HfTi3Zr4N2 (space group Fmmm); r²SCAN; D_calc: 7.007 g/cm^3; ⟨dNN⟩: 2.341 Å; a-axis length: 8.343 Å; unit-cell edge length b: 8.742 Å; cell parameter along the c axis: 9.293 Å; mean Hf–neighbor distance (2 nearest neighbors): 2.249 Å
InGaAlVAs4 (space group Pm), +2.4% [100] uniaxial strain; optB86b-vdW; largest local spin magnetic moment μ_spin: 1.836 μB; strain-induced change in total energy: 2.938 meV/atom; uniaxial stress (tension positive): 1.655 GPa
MnFe2Pb3 (space group Cmmm); PET-OMat-S (machine-learned potential); minimum optical phonon frequency ω_min at the Γ point (imaginary modes negative): 27.79 1/cm
Pt2CuB (space group P-3m1); GGA-PBEsol; Debye temperature from elastic wave velocities: 237.5 K
ordered BeSiP1.5As0.5 (space group C2); HSEsol; computed Eg: 1.57 eV
ordered Cu2HgSi0.5Ge0.5S4 (space group Pm); GGA-PBEsol; K0: 81 GPa
Ni3Zn (space group Pm-3m); r²SCAN; minimum optical phonon frequency ω_min at the Γ point (imaginary modes negative): 186.7 1/cm
V2Al (space group Cmcm), +3% biaxial strain in the (010) plane; GGA-PBEsol; computed Eg: 0.00 eV
HfTiAu2 (space group P4mm), at 7.5 GPa; GGA-PBEsol; volume per atom: 16.9 Å3/atom
ordered Ba0.5Sr0.5GaSn (space group P4mm); GGA-PBEsol (remark: without LO-TO splitting); highest phonon wavenumber at q = 0 (without LO–TO splitting): 143 1/cm
Sn2OFI (space group Cmme); r²SCAN; volume per atom: 22.4 Å3/atom
Ge3Si2C (space group P3m1), biaxial ε∥ = -0.5%, (10-10) plane; r²SCAN; D(E) averaged from about 0.2 eV below to about 0.2 eV above EF: 0.063 states/eV per atom; strain-induced change in total energy: 0.606 meV/atom; average in-plane stress (σxx + σyy)/2 (tensile > 0): -1.090 GPa
ordered KBr0.5Cl0.5 (space group P-6m2); r²SCAN; highest Gamma-point phonon wavenumber of the calculated cell: 154.2 1/cm; formation energy referenced to the P63/mmc phases of KCl and KBr: 9.664 meV/atom
Sr2CuO3 (space group Immm), biaxial ε∥ = +1%, (010) plane; LDA; D(E) averaged from about 0.2 eV below to about 0.2 eV above EF: 0.117 states/eV per atom; strain-induced change in total energy: 2.005 meV/atom; average in-plane stress (σxx + σyy)/2 (tensile > 0): 2.213 GPa
Ga5AlN2P4 (space group P3m1), +0.8% biaxial strain in the (11-20) plane; r²SCAN; volume per atom: 17.4 Å3/atom
CdCN2 (space group R-3m), biaxial ε∥ = -1%, (0001) plane; r²SCAN+D3(BJ)-ATM; strain-induced change in total energy: 1.134 meV/atom; average in-plane stress (σxx + σyy)/2 (tensile > 0): -1.404 GPa
CaNb2O6 (space group C2/m); r²SCAN; volume per atom: 13.8 Å3/atom; vs experiment: CaNb2O6 (Pbcn): volume 12.41 Å³/atom (diffraction)
InMnGaF6 (space group P312), biaxial ε∥ = -3%, (0001) plane; AM05; volume per atom: 16.5 Å3/atom
orthorhombic CaZrO3 (space group Pnma); GGA-PBEsol; volume per atom: 12.7 Å3/atom; vs experiment: volume 12.87 Å³/atom (diffraction)
Mg2YSi2 (space group P4/mmm); GGA-PBEsol; D(E) averaged from about 0.4 eV below to about 0.4 eV above EF: 0.327 states/eV per atom
Cu2HgSiSe2S2 (space group Fmm2); GGA-PBEsol; volume per atom: 20.4 Å3/atom
Hf3RuCN3 (space group Pm-3m); GGA-PBEsol; formation energy: -1.12 eV/atom
Sn2Pb2CGe3 (space group Pmm2); LDA (remark: without LO-TO splitting); highest phonon wavenumber at q = 0 (without LO–TO splitting): 427 1/cm
CdPb3Se3Te (space group R3m); MACE-MPA-0 (machine-learned potential) (remark: without LO-TO splitting); highest phonon wavenumber at q = 0 (without LO–TO splitting): 148 1/cm